Calculated properties

Formula & Symmetry & Case & experiment & Method & Average volume per atom [Å³ per atom] \\
\hline
ordered W0.5Mo0.5N & #164 & -1% (11-20) biaxial strain & - & SevenNet-0 (machine-learned potential) & 10.2 \\
InAl5PAs5 & #8 & - & - & r2SCAN meta-GGA & 23.3 \\
ordered Ge1.5Si1.5N4 & #6 & - & - & PET-OMAD-S (machine-learned potential) & 11.4 \\
Sc2InAl3N6 & #8 & - & - & PET-OMat-S (machine-learned potential) & 10.3 \\
zinc-blende GaN & F-43m & +0.8% uniaxial strain along [001] & unstrained GaN (P63mc): volume 11.52 Å³/atom (diffraction) & DFT (PBE) & 11.8 \\
GeSc2Se2Te2 & I-4m2 & +2% uniaxial strain along [100] & - & DFT (PBEsol) & 26.0 \\
W3TlO9 & #183 & -3.6% (10-10) biaxial strain & - & PET-OMat-S (machine-learned potential) & 13.8 \\
Sr3FeCoO6 & #167 & - & - & PBE+U & 13.1 \\